DFT results

According to r²SCAN, Rb2PdO2 (rubidium palladium oxide) (Cmc2_1) has an atomic volume of 18 Å³/atom.

According to r2SCAN+D3(BJ), Sn3GeS2Se6 (P3m1) has an atomic volume of 25 Å³/atom.

Measurements on CdS (F-43m) find a volume of 24.81 Å³/atom (diffraction). At the SG4 level, CdS (R3m) shows an atomic volume of 25 Å³/atom.

At the AM05 level, RbLiMoO4 (I-4) shows an atomic volume of 19 Å³/atom.

At the rVV10 level, W3SnSe4Te4 (Pmm2) shows an atomic volume of 26 Å³/atom.

At the rev-vdW-DF2 level, intermetallic IrPdCuGa (F-43m) (+2% equibiaxial strain in (001)) shows an atomic volume of 14 Å³/atom.

At the LDA level, Cs4TlI4Cl (I4) (-1.6% uniaxial strain along [100]) shows an atomic volume of 47 Å³/atom.

At the GAM level, ordered Ta0.5Nb0.5As1.25P0.75 (P1) shows an atomic volume of 17 Å³/atom.